Simulation summary

Crystal & Symmetry & System & measured & Method & Remark & Valence band maximum below the vacuum level [eV] \\
\hline
WS2 & P63/mmc & sheet, 2 layers & WS2 (R3m): ionisation energy 5.74 eV (film, 1 layer) & DFT-r2SCAN & - & 5.4 \\
BiSbTe$_{3}$ & - & titanium substituting for antimony in a sheet, 1 in 4 & - & BLYP & doubtful & 3.8 \\
W2SeTe3 & Pm & sheet, 1 layer & - & vdW-DF-cx & doubtful & 4.6 \\
MgGeN2 & P3m1 & (11-20) surface, 6.5 Å film & - & PBE+D3(BJ) & - & 4.9 \\
(010)-oriented O$_{4}$SiZn$_{2}$ surface & Pbam, #55 & 9.4 Å film & - & PBE0 & - & 7.0 \\
(100)-oriented Ge$_{3}$Si$_{2}$Sn surface & I$\bar{4}$m2, #119 & 6.1 Å film, hydrogen-capped & - & HSE06@PBE & - & 4.8 \\
(100)-oriented Pb$_{5}$S$_{4}$Se surface & Immm, #71 & 8.6 Å film & - & DFT-PBE & - & 4.7 \\
(100)-oriented MgO$_{3}$Si surface & C2/m, #12 & 20.7 Å film & - & DFT-PBEsol & - & 6.5 \\
(11$\bar{2}$0)-oriented CGa$_{2}$O surface & R3m, #160 & 8.2 Å film & - & DFT-PBEsol & - & 5.0 \\
(100)-oriented HfO$_{4}$Zr surface & P2$_{1}$, #4 & 15.3 Å film & - & DFT-PBE & - & 7.2 \\
(001)-oriented HfNb$_{2}$O$_{6}$ surface & P4$_{2}$/mnm, #136 & 4.5 Å film & - & DFT-PBEsol & - & 4.7 \\
(110)-oriented CaO$_{6}$V$_{2}$ surface & C2/m, #12 & 10.3 Å film & - & DFT-PBE & - & 7.4 \\